Simulation summary

DFT-r2SCAN run on Hf3CoIr2Bi3 in Imm2, orthorhombic finished: shear modulus = 64 GPa, Young's modulus = 168 GPa
DFT-r2SCAN run on TlLaSn3Se5 in R3m, rhombohedral finished: magnetic moment = 0.0 μB per atom
r2SCAN+rVV10 run on Pb3Te2Se in P-3m1, trigonal, temperature: 300 finished: lattice thermal conductivity in its best direction at 300 K by the Boltzmann equation in r2SCAN = 1.27 W/(m K), mean lattice thermal conductivity with one isotope of each element at 300 K by the Boltzmann equation in r2SCAN = 1.19 W/(m K), share of the heat-carrying phonons' scattering that is by four-phonon collisions at 300 K by the Boltzmann equation in r2SCAN = 16.9 %, free path beyond which half of the heat is carried at 300 K by the Boltzmann equation in r2SCAN = 4.2 nm, lattice thermal conductivity along a at 300 K by the Boltzmann equation in r2SCAN = 1.15 W/(m K), lattice thermal conductivity along b at 300 K by the Boltzmann equation in r2SCAN = 1.15 W/(m K)
rev-vdW-DF2 run on TlMoS2 in P63/mmc, hexagonal finished: volume = 20 Å³ per atom
r2SCAN, from the optical spectrum run on SrHf2N3 in Immm, orthorhombic finished: plasma energy of the free electrons = 4.97 eV
r2SCAN+rVV10 run on 2H-MoTe2(0001) surface finished: surface energy = 0.2 J/m²
DFT-r2SCAN run on Ag3Au2In in Pmmm, orthorhombic finished: density = 12.72 g/cm³, energy above competing phases = 50 meV/atom, cohesive energy = 3.06 eV/atom, states at Fermi level = 0.25 per eV per atom
G0W0@r2SCAN run on Li2TiSe3 in C2/m, monoclinic finished: electrons' onset of fast impact ionisation by G0W0 = 4.8 eV, holes' onset of fast impact ionisation by G0W0 = 2.9 eV, lifetime of electrons 15 eV above the conduction bottom by G0W0 = 0.49 fs, calculated band gap by G0W0, as the ionisation rates use it = 1.24 eV
G0W0@r2SCAN run on MoO3 in P2/c, monoclinic, start: r²SCAN finished: least direct gap by G0W0 from r2SCAN = 3.43 eV, excess of the least direct gap over the band gap by G0W0 from r2SCAN = 0.03 eV; vs observed: MoO3 (orthorhombic alpha-MoO3, Pnma): smallest direct gap 3.2 eV (nanostructure, diffuse reflectance spectroscopy)
DFT-PBEsol run on Fe2Al2As2O9 in Pbam, orthorhombic, temperature: 300 finished: share of the heat-carrying phonons' scattering that is by four-phonon collisions at 300 K by the Boltzmann equation in PBEsol = 8.0 %, free path beyond which half of the heat is carried at 300 K by the Boltzmann equation in PBEsol = 69.2 nm
r2SCAN+U run on MgNi3O4 in P4/mmm, tetragonal finished: calculated least direct gap = 3.89 eV
Boltzmann equation in r2SCAN+D4 run on ordered W0.5Mo0.5S2 in Pmma, orthorhombic, temperature: 300 finished: mean lattice thermal conductivity at 300 K by the Boltzmann equation in r2SCAN = 58.99 W/(m K), lattice thermal conductivity in r2SCAN with dispersion forces at 300 K in the worst direction = 3.00 W/(m K), ratio of the best direction's lattice thermal conductivity to the worst's at 300 K by the Boltzmann equation in r2SCAN = 33.67, mean width of the phonons, as a share of their frequency, in r2SCAN with dispersion forces at 300 K = 0.2 %, share of the lattice thermal conductivity that is tunnelling between modes at 300 K by the Boltzmann equation in r2SCAN = 0.07 %
r2SCANh run on VO in P63/mmc, hexagonal finished: calculated band gap = 3.1 eV
DFT-HSE06 run on RaHfO3 in Pm-3m, cubic, temperature: 300 finished: lattice thermal conductivity in its best direction at 300 K by the Boltzmann equation in HSE06 = 12.42 W/(m K), mean lattice thermal conductivity with one isotope of each element at 300 K by the Boltzmann equation in HSE06 = 12.47 W/(m K), share of the heat-carrying phonons' scattering that is by four-phonon collisions at 300 K by the Boltzmann equation in HSE06 = 7.6 %, free path beyond which half of the heat is carried at 300 K by the Boltzmann equation in HSE06 = 22.9 nm, lattice thermal conductivity along a at 300 K by the Boltzmann equation in HSE06 = 12.42 W/(m K), lattice thermal conductivity along b at 300 K by the Boltzmann equation in HSE06 = 12.42 W/(m K)
DFT-r2SCAN run on Mn3Ni2Zn(10-12) surface in P-3m1, trigonal finished: work function = 4.5 eV
the Boltzmann equation for a metal (r2SCAN, scaled by Ziman's formula, with PBEsol's spin-orbit correction) run on Hf3Al7Si2 in I-4m2, tetragonal, spin-orbit: if heavy finished: phonon-limited resistivity at 77 K by Ziman's formula in r2SCAN, with any correction for spin-orbit coupling = 1.71 μΩ cm
r2SCAN+rVV10 run on SnBi in Fm-3m, cubic finished: bulk modulus = 55 GPa
DFT-r2SCAN run on Ta3MnFe4Sb4 in P-43m, cubic finished: bulk modulus = 153 GPa
DFT-PBEsol run on HfZrOsPdSb2(0001) surface in R3m, rhombohedral (remark: may be polar) finished: surface energy = 1.7 J/m²
r2SCAN+rVV10 run on Sc3Sb2Te in P63/mmc finished: shear modulus = 43 GPa, Young's modulus = 107 GPa
optB86b-vdW run on Nb3As2Te2 in R-3m, rhombohedral finished: formation energy = -0.6 eV per atom
rev-vdW-DF2 run on Ge2Te3 in P63/mmc, hexagonal finished: density = 6.25 g/cm³, energy above competing phases = 44 meV/atom, states at Fermi level = 0.45 per eV per atom
DFT-r2SCAN run on Hf6N5 in C2/m, monoclinic finished: formation energy = -1.7 eV per atom
phonons at Γ and the response to a field (r2SCAN+rVV10) run on ordered AgInTe1.5S0.5 in C2, monoclinic finished: static permittivity, as AMSET was given it = 11.9, polar phonon's effective energy = 20 meV
r2SCAN+rVV10 run on Rb5Na2Er3(IO3)F15 in P3m1, trigonal finished: volume = 17 Å³ per atom
DFT-r2SCAN run on SrC6F in P-6m2 finished: density = 3.44 g/cm³, energy above competing phases = 21 meV/atom, cohesive energy = 6.85 eV/atom, states at Fermi level = 0.17 per eV per atom
r2SCAN+U run on CuCrO2 in P63/mmc, hexagonal, temperature: 300, grain: 1000 finished: share of the heat-carrying phonons' scattering that is by four-phonon collisions at 300 K by the Boltzmann equation in r2SCAN+U = 13.1 %, free path beyond which half of the heat is carried at 300 K by the Boltzmann equation in r2SCAN+U = 132.9 nm
DFT-r2SCAN run on ordered Hf0.75Zr0.25N in Pm-3m, cubic finished: spin polarisation of the current, negative for the minority spin = 0.00 %, lowest plasma frequency of any direction = 8.91 eV, highest plasma frequency of any direction = 8.91 eV, resistivity times mean free path = 6.9 10⁻¹⁶ Ω m², resistivity times mean free path, along the best axis = 6.9 10⁻¹⁶ Ω m², resistivity times mean free path, along the worst axis = 6.9 10⁻¹⁶ Ω m²
GW (G0W0@r2SCAN) run on BeAl2C2 in R3m, rhombohedral finished: calculated band gap = 1.9 eV
r2SCAN+rVV10 run on AgRh3Se8 in R-3, rhombohedral finished: volume = 19 Å³ per atom
DD-RSH-CAM with spin-orbit coupling run on AlRhO3 in R3c, rhombohedral finished: calculated band gap = 4.4 eV
r2SCAN with independent particles and HSE06's gap run on In5Ta5O4(CN2)F20 in P4/nmm, tetragonal, gap: HSE06, wavelength: 589, thickness: 500 finished: spread of the onset of absorption between polarisations = 0.75 eV, absorption coefficient at 589 nm = 0.00 per μm, limiting solar efficiency of a film 500 nm thick = 0.0 %, electronic permittivity by independent particles = 2.92, Abbe number = 16.7